Q: What does r²SCAN+D3(BJ)-ATM give for orthorhombic perovskite InYO<sub>3</sub> (-1.5% biaxial strain in the (001) plane)?
A: The mean atomic volume is 13 Å3/atom.
As measured, unstrained InYO3 (P63cm) has a volume of 13.86 Å³/atom (diffraction).

Q: What does DFT-r2SCAN give for Ga<sub>3</sub>Cu<sub>2</sub>Y in P6/mmm?
A: The bulk resistivity at room temperature is 16 micro-ohm cm.

Q: What does DFT-r2SCAN give for ZrMo2O8 in Pmn21 (+1% uniaxial strain along [010])?
A: The min. optical phonon freq. at Γ (imag. as negative) is 32.87 cm^-1, the average ε<sub>∞</sub> is 3.447 and the n<sub>avg</sub> (long-wavelength limit, mean over directions) is 1.857.

Task: estimate the GFN1-xTB (tight binding) result for MoZrS<sub>4</sub> in Pm (-1.5% biaxial strain in the (001) plane) (remark: doubtful: it relaxed to a cell whose proportions differ from the given one's by over 8%).
Answer: mean atomic volume 19 Å3/atom

Q: What does DFT-r2SCAN give for Al<sub>4</sub>Ag in I4/mmm (remark: without LO-TO splitting)?
A: The highest-frequency Γ mode without LO–TO splitting is 343 cm^-1.

Task: estimate the HISS result for Ga<sub>3</sub>Cu<sub>2</sub>La in P6/mmm (+1.6% biaxial strain in the (10-10) plane).
Answer: calculated band gap 0.0 eV

Q: What does DFT-HSE06 give for HgCdZn<sub>2</sub>S<sub>3</sub>Se in Pm (+1.2% biaxial strain in the (001) plane)?
A: The mean atomic volume is 24 Å3/atom.

Q: What does DFT-PBEsol give for TaW5 in Cmmm (at 3 GPa)?
A: The min. optical phonon freq. at Γ (imag. as negative) is 150.8 cm^-1.

Q: What does DFT-PBEsol give for In2GeTe in I-42d?
A: The min. optical phonon freq. at Γ (imag. as negative) is 37.18 cm^-1.

Q: What does DFT-PBEsol give for WBiBaNaO<sub>6</sub> in F-43m?
A: The min. optical phonon freq. at Γ (imag. as negative) is -139.2 cm^-1.

Task: estimate the DFT-HSE06 result for Pb<sub>2</sub>Cs<sub>2</sub>Br<sub>3</sub>Cl<sub>3</sub> in Cm.
Answer: calculated band gap 3.9 eV
In the lab, CsPbBr1.5Cl1.5 (alloy, Pnma) shows a band gap of 2.6 eV (diffuse reflectance).

Q: What does r²SCAN+rVV10 give for NiCoAs in P4/nmm?
A: The mean atomic volume is 12 Å3/atom.